{"compound": "trigonal MoTaS₂Se₂", "space_group": "P3m1", "system": "neutral Mo vacancy, 24-atom cell", "method": "PBE+D3(BJ)", "average outward displacement of the defect's nearest neighbors [Å]": -0.002, "largest displacement of a host atom [Å]": 0.126}
{"compound": "orthorhombic YCrO₃ (yttrium chromite)", "space_group": "Pnma", "method": "DFT (LDA)", "remark": "not the ground state", "highest spin moment of any atom [Bohr magnetons]": 2.902, "lab value": "ordered moment = 3 μB (orthorhombic perovskite, for Cr, neutron diffraction)"}
{"compound": "alpha-quartz germanium dioxide", "system": "(0001) face, 5.8 Å film", "method": "HSE06@PBE", "VBM depth below vacuum [eV]": 9.55}
{"compound": "trigonal Ga₂TeSe", "space_group": "P3̄m1", "method": "PBE+D4", "remark": "doubtful", "CBM effective mass [m_e]": 0.07}
{"compound": "WMoC2", "space_group": "Pmm2", "system": "neutral Mo vacancy, 32-atom cell, from the pure elements", "method": "DFT-PBEsol", "formation enthalpy [eV]": 6.55}
{"compound": "rock-salt TiC", "space_group": "Fm-3m", "system": "(001) surface, 13.0 Å film", "method": "DFT-PBE", "work function φ [eV]": 4.52, "lab value": "work function = 3.8 eV ((001) face, experiment quoted from Oshima et al.)"}
{"compound": "rhombohedral ZnKCsS₂O₆", "space_group": "R3m", "method": "DFT-PBEsol", "calculated energy band gap [eV]": 3.97}
{"compound": "tetragonal NiCoSi₄", "space_group": "P4/mmm", "system": "(101) face, 12.3 Å film", "method": "DFT-PBEsol", "work function φ [eV]": 4.96}
{"compound": "Cr₂Br₅Cl", "system": "isolated sheet", "method": "DFT-PBEsol", "average nearest-neighbor distance [Å]": 2.423, "distance between the outermost atomic planes [Å]": 2.888, "cell parameter a [Å]": 6.275, "unit-cell edge length b [Å]": 10.71, "avg. distance from Cl to its 2 NNs [Å]": 2.334, "avg. distance from Br to its 2 NNs [Å]": 2.476}
{"compound": "rhombohedral AlScN₂", "space_group": "R3̄m", "system": "(112̄0) face, 4.5 Å film", "method": "DFT (LDA)", "remark": "doubtful: it includes the strain energy of another functional's geometry", "surface formation energy [J m⁻²]": 3.35}
{"compound": "oP10-iron tetraboride", "system": "(010) face, 7.9 Å film", "method": "DFT-PBEsol", "remark": "doubtful", "average nearest-neighbor distance [Å]": 1.740, "height difference between the highest and lowest nuclei in the film [Å]": 7.320, "closest atom–atom distance [Å]": 1.626}
{"compound": "IrPtNi2Si4", "space_group": "Pm", "system": "Ge substituting for Si (next to 2 Ir, 3 Ni and 1 Pt), 6.25% Ge", "method": "DFT-PBEsol", "cell parameter a [Å]": 5.262, "unit-cell edge length b [Å]": 3.438, "c-axis length [Å]": 5.909, "mean distance between the dopant and its 6 nearest neighbours [Å]": 2.454, "per-atom volume change ΔV/V0 [%]": 0.634}
{"compound": "cubic BiMg₃", "space_group": "Pm3̄m", "system": "(111) face, 13.2 Å film", "method": "DFT-PBEsol", "average nearest-neighbor distance [Å]": 3.183, "height difference between the highest and lowest nuclei in the film [Å]": 10.46, "closest atom–atom distance [Å]": 3.124}
{"compound": "orthorhombic barium hydride", "system": "Sr replacing Ba, 1 in 8", "method": "DFT-PBEsol", "substitution energy E_sub [eV]": -0.05}
{"compound": "B27 titanium monosilicide", "system": "(100) face, 12.9 Å film", "method": "PW91", "density of electronic states g(E) within roughly 0.2 eV on either side of the Fermi level [states/eV per atom]": 0.505}
{"compound": "Si₃N₄ (silicon nitride)", "system": "(0001) slab, about 7 Å thick, with P for the outermost N", "method": "DFT (LDA)", "VBM depth below vacuum [eV]": 6.11}